| Compound | Space group | System | Theory | Result | lab value |
|---|---|---|---|---|---|
| trigonal Mg$_2$O$_4$Si | P$\bar{3}$m1, No. 164 | -2.4% biaxial strain in the (0001) plane, other dimensions held | PBEsol+D3(BJ) | calculated minimum direct energy gap 5.085 eV | unstrained Mg2O4Si (forsterite, Pnma): band gap = 8.7 eV (300 K, normal-incidence specular reflectance) |
| monoclinic AsFO | P2$_1$, No. 4 | - | LDA | calculated minimum direct energy gap 4.064 eV | - |
| Zn2P2O7 | P21/c | - | r2SCAN0 | calculated minimum direct energy gap 7.617 eV | - |
| monoclinic AgAlCdTe$_3$ | Cm, No. 8 | +1.6% biaxial strain in the (001) plane, other dimensions held | HSE06 | calculated minimum direct energy gap 1.208 eV; strain energy E$_s$ 4.662 meV per atom; average in-plane normal stress (+ tensile, − compressive) 1.418 GPa | - |
| monoclinic Al$_2$K$_2$S$_3$Te | C2, No. 5 | on the lattice of Ag2Al2S3Te | MGGAC | calculated minimum direct energy gap 3.984 eV | - |
| orthorhombic Ga$_4$InSb$_5$ | Imm2, No. 44 | - | HSE06 | calculated minimum direct energy gap 0.590 eV | - |
| tetragonal CaS$_3$Sn$_2$ | I4/mmm, No. 139 | - | LDA | calculated minimum direct energy gap 0.282 eV | - |
| trigonal Mo$_2$O$_8$Zr | P$\bar{3}$m1, No. 164 | - | HSE06+D3(BJ) | calculated minimum direct energy gap 4.816 eV | - |
| tetragonal AgBGeS$_4$ | I$\bar{4}$, No. 82 | - | r2SCAN | calculated minimum direct energy gap 2.408 eV | - |
| Ca4Sn2S3O5 | Pm | -1% biaxial strain in the (001) plane | HSE06 | calculated minimum direct energy gap 1.921 eV; strain energy E$_s$ 1.897 meV per atom; average in-plane normal stress (+ tensile, − compressive) -1.604 GPa | - |
| rhombohedral Ag$_3$F$_7$Ge | R3m, No. 160 | +3% uniaxial strain along [11-20] | HSE06 | calculated minimum direct energy gap 2.636 eV | - |
| rhombohedral C$_7$Si$_4$Ti$_3$ | R3m, No. 160 | at 3 GPa | HSE06 | calculated minimum direct energy gap 1.967 eV; 50th-percentile optical transition energy 5.029 eV | - |
| orthorhombic Al$_2$Ga$_3$InN$_6$ | C222, No. 21 | - | RS-DDH | calculated minimum direct energy gap 3.174 eV | - |
| La2CCl2 | P-3m1 | on the lattice of Gd2CCl2 | HSE06+D3(BJ) | calculated minimum direct energy gap 0.849 eV; m$_h$* (harmonic average over directions) 0.928 m_e | - |
| TeI4 | I41/amd | +2.25% uniaxial strain along [001], other dimensions held | LDA | calculated minimum direct energy gap 1.385 eV | - |
| rhombohedral MgSSeZn | R3m, No. 160 | - | r2SCAN | calculated minimum direct energy gap 2.578 eV | - |
| orthorhombic BaSi2 | Pnma | at 8 GPa | HSE06 | calculated minimum direct energy gap 1.107 eV | BaSi2 (Pnma): smallest direct gap = 1.39 eV (film, 500 nm, 295 K, direct absorption edge from photocurrent spectrum) |
| monoclinic C$_5$OsSe$_5$ | C2/c, No. 15 | on the lattice of C5FeSe5 | GW (G₀W₀@r2SCAN) | calculated minimum direct energy gap 2.202 eV | - |
| monoclinic CuKMgTe$_2$ | P2/c, No. 13 | - | PBEsol | calculated minimum direct energy gap 1.829 eV | - |
| orthorhombic Cl$_8$OPSb | Pnma, No. 62 | - | HSE06+D3(BJ) | calculated minimum direct energy gap 3.388 eV | - |
| monoclinic Nb$_2$S$_{10}$Sn$_3$ | C2/m, No. 12 | - | rVV10 | calculated minimum direct energy gap 0.511 eV | - |
| rhombohedral Ba$_2$BiO$_6$Sc | R$\bar{3}$, No. 148 | - | HSEsol | calculated minimum direct energy gap 3.578 eV | - |
| InAlSe3 | Cmc21 | +3% biaxial strain in the (010) plane, other dimensions held | DD-RSH-CAM | calculated minimum direct energy gap 2.245 eV | - |
| bcc F$_6$S | - | - | GW (G₀W₀@HSE06) | calculated minimum direct energy gap 13.38 eV | - |